HfTa [Pm-3m] (-1.5% biaxial strain in the (001) plane) was studied in LDA, where its cell volume per atom equals 18 Å3/atom.
NbV4Rh5 [P4/mmm, #123] was studied in PBEsol, where its cell volume per atom equals 14 Å3/atom.
Within SevenNet-0 (machine-learned potential), Ag2ZnCl4 [C2, #5] is found to have a cell volume per atom of 28 Å3/atom.
ordered Cd0.6Hg0.4S [Imm2, #44] (+1.5% biaxial strain parallel to (001)) was studied in r2SCAN, where its cell volume per atom equals 26 Å3/atom.
Al3GaPAs3 [Cm, #8] was studied in PBEsol, where its cell volume per atom equals 22 Å3/atom.
Within PET-OMat-S (machine-learned potential), LaNiO3 [Imma] is found to have a cell volume per atom of 12 Å3/atom. Experimentally, LaNiO3 (R-3c) has a volume of 11.25 Å³/atom (diffraction).
Ti2Nb3Co5 [P4/mmm, #123] was studied in PBEsol, where its cell volume per atom equals 13 Å3/atom.
Within MACE-MPA-0 (machine-learned potential), Be2Hg3S4Se [Imm2, #44] is found to have a cell volume per atom of 22 Å3/atom.